Sb2S2Se (Pnnm); PET-OMAD-S+D3(BJ) (machine-learned potential); formation enthalpy: -0.26 eV/atom
Mn6ZnSn intermetallic (Pm), at 4 GPa; HISS (remark: doubtful: the cells may be in different spin or electronic states, so their differences needn't come from the stated change); net magnetic moment μ: 0.13 μB per atom
cesium strontium bromide (CsSrBr3) (P4/mbm); revM11; median optical excitation energy: 14.44 eV
IrNi6Au intermetallic (P4/mmm); SOGGA; N(E) within ~0.2 eV of E_F: 1.670 states/eV per atom; spin polarisation in the vicinity of the Fermi level: -26.05 %; highest spin moment of any atom: 0.536 μB
C3H9ClSi (P2_1/m); CAM-B3LYP; computed VBM–CBM gap: 10.22 eV
Au6CdPb intermetallic (Pmm2); DFT (PBEsol) (remark: without LO-TO splitting); highest optical phonon frequency at Γ: 142 cm⁻¹
Co6TiSi4 (cobalt titanium silicide) (P-6m2), at 2 GPa; DFT (PBEsol); average volume per atom: 11.3 Å³ per atom
wurtzite lithium chloride; DFT (PBEsol); average volume per atom: 20.1 Å³ per atom [experiment: LiCl (Fm-3m): volume = 17.00 Å³/atom (diffraction)]